Computed values

| Crystal | Symmetry | Case | experiment | Functional | Remark | Result |
|---|---|---|---|---|---|---|
| Cu2LaP2 | I4/mmm, #139 | - | - | HSE06 hybrid DFT | - | calculated band-gap energy 0.00 eV |
| Cr3W13 | Amm2, #38 | Hf-for-W substitution (HfW) (site 2 of 7), 1 in every 26 substituted | - | r2SCAN+rVV10 | - | energy of substitution 0.05 eV |
| NiHfP | Pnma, #62 | - | - | optB88-vdW | - | N(E) within ~0.4 eV of E_F 0.492 states/eV per atom |
| Fe8Ta3Mg | Cm, #8 | - | - | r2SCAN meta-GGA | - | a-axis lattice constant 8.381 angstrom; lattice constant b 4.839 angstrom; lattice parameter c 8.395 angstrom |
| MnSe | I-4m2, #119 | neutral missing Se atom (VSe), supercell size: 32 atoms | - | PBEsol+DMFT | - | largest paramagnetic-state d-shell local moment at long times 4.812 Bohr magnetons; maximum equal-time d-shell moment 4.832 Bohr magnetons |
| NaAcPb2SeS3 | Imm2 | - | - | HSE06 hybrid DFT | - | mass density 6.339 g/cm3; average nearest-neighbor distance ⟨d_NN⟩ 2.951 angstrom; a-axis lattice constant 6.040 angstrom; lattice constant b 6.106 angstrom; lattice parameter c 11.93 angstrom; mean bond length at the S site for 6-fold coordination 3.012 angstrom |
| FeSb2 (010) surface | Pnnm, #58 | 12.9 Å slab | bulk FeSb2 (marcasite, Pnnm): band gap 0.03 eV (single crystal, electrical resistivity) | DFT (PBEsol) | doubtful | calculated band-gap energy 0.00 eV |
| Ni5PdFe4 (110) surface | Pmmm, #47 | 8.2 Å slab | - | r2SCAN meta-GGA | - | electron work function 4.89 eV |